Crystal & Symmetry & Case & Functional & Remark & Result & experiment \\
\hline
intermetallic Sc2AuAg & No. 123 & - & DFT (PBEsol) & without LO-TO splitting & highest optical phonon frequency at Γ 235 1/cm & - \\
ordered MgSe0.125S0.125Te0.75 & No. 6 & +2% uniaxial strain parallel to [010] & r2SCAN meta-GGA & - & ΔE vs. the undeformed cell 1.516 meV atom⁻¹; applied uniaxial stress (σ > 0 for tension) 0.773 GPa & - \\
Zr3Ag & Pm-3n & - & HSE06 hybrid DFT & - & electronic density of states near the Fermi level (within about 0.2 eV) 0.820 states/eV per atom & - \\
In2Al5As6Sb & No. 160 & - & MACE-MPA-0+D3(BJ) (machine-learned potential) & - & wavenumber of the lowest-lying optical phonon at the Brillouin zone centre (negative if imaginary) 26.65 1/cm & - \\
ordered Ca2SiSe3.5S0.5 & No. 6 & - & DFT (PBEsol) & - & average volume per atom 24.6 Å3/atom & - \\
Al3B2P3As2 & No. 160 & biaxial ε_∥ = -1.5%, (0001) plane & MACE-MPA-0 (machine-learned potential) & - & ΔE vs. the undeformed cell 5.065 meV atom⁻¹; average of the two in-plane principal stresses (tension taken as positive) -2.991 GPa & - \\
chalcopyrite CdGeP2 & I-42d & - & PBE0 & - & calculated bandgap 2.34 eV & band gap 1.72 eV \\
CoRh2Au & I-4m2 & - & HSE06 hybrid DFT & - & net magnetic moment μ 1.13 μB/atom & - \\
CaCoRuGe2 & I-4m2 & - & optB88-vdW & without LO-TO splitting & highest optical phonon frequency at Γ 304 1/cm & - \\
magnesium calcium oxide MgCaO2 & No. 166 & biaxial ε_∥ = -1.6%, (0001) plane & r2SCAN meta-GGA & - & unit-cell parameter a 3.136 Å; cell length c 15.79 Å; ρ 3.571 g/cm3; nearest-neighbor distance averaged over all atoms 2.202 Å; minimum first-shell coordination distance d_min of O 2.163 Å; maximum distance from O to its first-shell neighbors 2.318 Å & - \\
zirconium molybdenum nitride ZrMo2N3 & No. 129 & - & r2SCAN meta-GGA & - & ρ 8.429 g/cm3; nearest-neighbor distance averaged over all atoms 2.178 Å; unit-cell parameter a 3.065 Å; cell length c 13.63 Å; mean distance between the molybdenum site and the 6 closest atoms 2.207 Å & - \\
intermetallic Fe3CoSn8 & No. 89 & - & PET-OMat-S (machine-learned potential) & not the ground state & speed of sound (shear waves, polycrystal) 2.474 km s⁻¹; elastic-constant Debye temperature T_D 304.5 K & - \\
Sc3CoAl3Ge2 & P-62m & - & optB88-vdW & - & electronic density of states near the Fermi level (within about 0.2 eV) 0.346 states/eV per atom & - \\
Zr4V4Sn3Ge & I4mm & - & r2SCAN meta-GGA & - & average volume per atom 18.9 Å3/atom & - \\
strontium lutetium silver selenide SrLuAgSe3 & No. 63 & - & DFT (PBEsol) & - & speed of sound (shear waves, polycrystal) 1.767 km s⁻¹; elastic-constant Debye temperature T_D 203.9 K & - \\
intermetallic Hf3Fe2Ni & No. 123 & - & WC & without LO-TO splitting & highest optical phonon frequency at Γ 227 1/cm & - \\